We ran LDA on Ni2P in I4/mcm and found that its volume is 10.9 Å³/atom. In experiments on Ni2P (P-62m), the volume is 11.17 Å³/atom (diffraction).
We ran PET-MAD-S 1.6 (machine-learned potential) on MgCd2SnO4 in Imm2 and found that its volume is 16.5 Å³/atom.
When ordered Hf0.5Ti0.5MoO5 in P-1 (+2.4% uniaxial strain along [001]) is calculated with HSE06, the volume is 16.2 Å³/atom.
When Nb8V in I4/mmm is calculated with GFN1-xTB (tight binding), the volume is 17.8 Å³/atom.
We ran PBEsol on Na2Sc2As2O in I4/mmm (+2.4% uniaxial strain along [001]) and found that its volume is 20.0 Å³/atom.
When Zr2WRu3Si3 in Amm2 (+1.5% biaxial strain in the (001) plane) is calculated with MACE-MPA-0 (machine-learned potential), the volume is 15.5 Å³/atom.
We ran PBEsol on YSc2AlN4 in C2/m (-1% biaxial strain in the (010) plane) and found that its volume is 11.2 Å³/atom.
We ran r2SCAN+rVV10 on Ni3Ga in I4/mmm and found that its volume is 10.9 Å³/atom.
We ran PET-OMat-S (machine-learned potential) on SbB3N4 in Cm and found that its volume is 10.1 Å³/atom.
We ran GFN1-xTB (tight binding) on gray tin (Sn) and found that its volume is 34.4 Å³/atom. Experimentally, it has a volume of 34.19 Å³/atom (diffraction).
When NbCr3C2N2 in C2/m is calculated with r2SCAN, the volume is 8.9 Å³/atom.
We ran AM05 on CdMg4Se3Te2 in Cm and found that its volume is 29.7 Å³/atom.